First-principles data

- Hf$_{2}$Si$_{3}$C$_{3}$Sn$_{2}$ in R3m, no. 160: DFT-LDA calculated band gap 0.00 eV
- β-magnesium pyrophosphate: PBE+D3(BJ) calculated band gap 5.48 eV
- Ga$_{2}$PSb in R3m, no. 160, -0.5% biaxial strain in the (0001) plane: DFT (PBE) strain normal to the (0001) plane 0.214 %
- ScCu$_{2}$PS$_{2}$ in I4/mmm, no. 139, -3% uniaxial strain along [100], other dimensions held: PET-OMAD-S (machine-learned potential) energy relative to the unstrained cell 6.950 meV/atom, uniaxial stress, positive in tension -4.240 GPa
- CrFeGa$_{2}$ in P4/mmm, no. 123: DFT (PBE) net magnetic moment 0.00 μB per atom
- WSSe, sheet, -0.75% biaxial strain in its plane: CHGNet 0.3.0 (machine-learned potential) (remark: without LO-TO splitting) highest zone-center phonon frequency 390 cm⁻¹
- CoAgCu$_{3}$ in I4mm, no. 107, +1.6% biaxial strain in the (001) plane, other dimensions held: EAM (force field) energy relative to the unstrained cell 4.609 meV/atom, mean in-plane stress, positive in tension 3.455 GPa
- Pb$_{2}$SSe, sheet: DFT (PBE) (remark: doubtful) ionization potential 4.42 eV
- ZrSn$_{3}$Se$_{8}$ in P$\bar{3}$m1, no. 164: HSE06 hybrid DFT calculated band gap 0.90 eV
- Ti$_{3}$CN$_{2}$ in C2/m, no. 12: r2SCAN meta-GGA formation energy -1.68 eV per atom
- Pb$_{5}$Zr$_{3}$Sn$_{2}$O$_{15}$ in R3m, no. 160: MACE-MPA-0 (machine-learned potential) shear modulus (Hill average) 38.68 GPa, Young's modulus (Hill average) 104.1 GPa, elastic constant C11 208.7 GPa, elastic constant C12 86.43 GPa, elastic constant C13 65.61 GPa, elastic constant C33 168.2 GPa
- Rb4Co2O5 in C2/c: PBE+U net magnetic moment 0.00 μB per atom
- InScAlN3 in P3m1: WC (remark: doubtful: it includes the strain energy of another functional's geometry) formation energy -1.19 eV per atom
- Sr$_{3}$CrAlO$_{6}$ in R$\bar{3}$c, no. 167: PBE+U largest spin moment on one atom 2.890 μB
- Ir3PdGeSi3 in Pm: PET-OMat-S (machine-learned potential) bulk modulus 181 GPa
- Cd$_{5}$ZnS$_{5}$Se in P3m1, no. 156: DFT (PBE) lowest optical phonon at the zone centre (negative if imaginary) 25.68 cm⁻¹
- MoSeTe, sheet, -0.75% uniaxial strain in its plane, at right angles to a shortest lattice vector: PET-OMat-S (machine-learned potential) lowest optical phonon at the zone centre (negative if imaginary) 132.9 cm⁻¹
- PbCdSe2 in P3m1: WC calculated smallest direct gap 1.445 eV
- Chevrel-phase Mo$_{6}$SnS$_{8}$, -0.8% uniaxial strain along [0001]: GFN1-xTB (tight binding) volume 18.7 Å³ per atom [expt.: unstrained Mo6SnS8 (R-3): volume = 18.39 Å³/atom (diffraction)]
- Cr$_{3}$Fe$_{3}$GaBi in Pm, no. 6, -4.5% uniaxial strain along [100], other dimensions held: DFT (PBEsol) (remark: doubtful) energy relative to the unstrained cell 21.22 meV/atom
- MgBi$_{2}$ in Cmcm, no. 63: DFT (PBEsol) calculated band gap 0.00 eV
- In$_{4}$GaAlN$_{6}$ in Cm, no. 8, +2% uniaxial strain along [001]: DFT (PBE) calculated band gap 0.35 eV
- Fe$_{6}$Cd$_{2}$CN in P4/mmm, no. 123: SevenNet-0 (machine-learned potential) lowest optical phonon at the zone centre (negative if imaginary) 81.96 cm⁻¹
- Sn2Ta2TiSe10 in P3m1: vdW-DF-cx density of states within about 0.4 eV of the Fermi level 0.354 states/eV per atom
- MgCd$_{3}$Zn$_{4}$O$_{8}$ in P3m1, no. 156: MACE-MPA-0 (machine-learned potential) elastic constant C44 24.52 GPa, Poisson's ratio (Hill average) 0.373, longitudinal speed of sound in a polycrystal 5.106 km/s, transverse speed of sound in a polycrystal 2.295 km/s, elastic Debye temperature 319.8 K
- Cs2CoSiO4 in Cmc21, spins ferromagnetic: LAK largest spin moment on one atom 2.618 μB
- Cd$_{4}$SSe$_{3}$ in P4/mmm, no. 123: r2SCAN meta-GGA volume 22.4 Å³ per atom
- Al$_{5}$P$_{4}$As in I$\bar{4}$m2, no. 119: SevenNet-0 (machine-learned potential) (remark: without LO-TO splitting) highest zone-center phonon frequency 422 cm⁻¹
- RbGeBrI$_{2}$ in Cm, no. 8: DFT (PBE) volume 45.4 Å³ per atom
- AuAl in R$\bar{3}$m, no. 166: r2SCAN meta-GGA volume 16.8 Å³ per atom
- HfTi$_{2}$N$_{3}$ in P$\bar{3}$m1, no. 164: PET-OMat-S (machine-learned potential) elastic constant C44 168.4 GPa, Poisson's ratio (Hill average) 0.256, longitudinal speed of sound in a polycrystal 7.292 km/s, transverse speed of sound in a polycrystal 4.177 km/s, elastic Debye temperature 633.7 K
- TiRu2NbO8 in Cmmm: HSEsol calculated band gap 0.00 eV